Calculated properties

At the HSE06 hybrid DFT level, Ba4LaO12Pu3 [No. 229] shows a theoretical bandgap energy of 1.00 eV.

According to HSE06 hybrid DFT, AtKO3 [No. 160] has a theoretical bandgap energy of 2.09 eV.

According to HSE06 hybrid DFT, V2Br5Cl [P1] has a theoretical bandgap energy of 2.56 eV.

According to HSE06 hybrid DFT, Co2PtTe4 [No. 227] has a theoretical bandgap energy of 0.00 eV.

At the HSE06 hybrid DFT level, AgO4P [No. 15] shows a theoretical bandgap energy of 2.38 eV.

At the HSE06 hybrid DFT level, BaAg2SnTe3S [P1] shows a theoretical bandgap energy of 0.78 eV.

According to HSE06 hybrid DFT, C6H6BrNO2 [No. 14] has a theoretical bandgap energy of 3.33 eV.

At the HSE06 hybrid DFT level, TlAm2Cl6 [P-31m] shows a theoretical bandgap energy of 0.00 eV.

At the HSE06 hybrid DFT level, NdS6Sm2Tl3 [No. 12] (remark: 4f levels left out) shows a theoretical bandgap energy of 2.18 eV.

At the HSE06 hybrid DFT level, F6HfSn [No. 12] shows a theoretical bandgap energy of 5.78 eV.

At the r2SCAN meta-GGA level, Al3C [No. 166] shows a theoretical bandgap energy of 0.00 eV.

According to HSE06 hybrid DFT, Ag2O7Se2 [No. 2] has a theoretical bandgap energy of 2.59 eV.

At the HSE06 hybrid DFT level, Li2SrNpSe4 [P2/m] shows a theoretical bandgap energy of 1.81 eV.

According to r2SCAN meta-GGA, Hf2SiZr [No. 63] has a theoretical bandgap energy of 0.00 eV.

At the HSE06 hybrid DFT level, IrRh3Sn4Sr2 [No. 115] shows a theoretical bandgap energy of 0.00 eV.

At the r2SCAN meta-GGA level, NbV4B6 [Cmmm] shows a theoretical bandgap energy of 0.00 eV.

At the HSE06 hybrid DFT level, B2Ba2ClO6Yb [No. 11] shows a theoretical bandgap energy of 4.61 eV.

At the r2SCAN meta-GGA level, Cs2SrP4O12 [I-4] shows a theoretical bandgap energy of 6.43 eV.

According to r2SCAN+U, Y2NpPuO8 [P-1] has a theoretical bandgap energy of 0.85 eV.

At the HSE06 hybrid DFT level, Pu4MoO10 [R-3m] shows a theoretical bandgap energy of 1.65 eV.

According to HSE06 hybrid DFT, GaKNpO5 [No. 15] has a theoretical bandgap energy of 3.60 eV.

At the HSE06 hybrid DFT level, Ag2HgSnSe3S [Cm] shows a theoretical bandgap energy of 0.61 eV.

According to r2SCAN meta-GGA, Au3SnSr4 [No. 25] has a theoretical bandgap energy of 0.00 eV.

According to HSE06 hybrid DFT, C6H24Cl6N3Sb [P-1] has a theoretical bandgap energy of 4.60 eV.

At the HSE06 hybrid DFT level, MnPaS6Sr2 [No. 14] shows a theoretical bandgap energy of 0.52 eV.

At the HSE06 hybrid DFT level, CaFe3HO9Si2 [No. 62] shows a theoretical bandgap energy of 1.60 eV.

At the r2SCAN+rVV10 level, Br6EuU [No. 15] shows a theoretical bandgap energy of 0.00 eV.

At the HSE06 hybrid DFT level, As3Ba5H [No. 193] shows a theoretical bandgap energy of 1.11 eV.

At the HSE06 hybrid DFT level, BO6V3 [No. 62] shows a theoretical bandgap energy of 2.14 eV.

At the r2SCAN meta-GGA level, U2RhIn8 [P4/mmm] shows a theoretical bandgap energy of 0.00 eV. In the lab, it shows a band gap of 0 eV (a metal, no gap).

At the r2SCAN meta-GGA level, Au6Cu5Pd [No. 65] shows a theoretical bandgap energy of 0.00 eV.

According to r2SCAN meta-GGA, FeMnPt6 [No. 123] has a theoretical bandgap energy of 0.00 eV.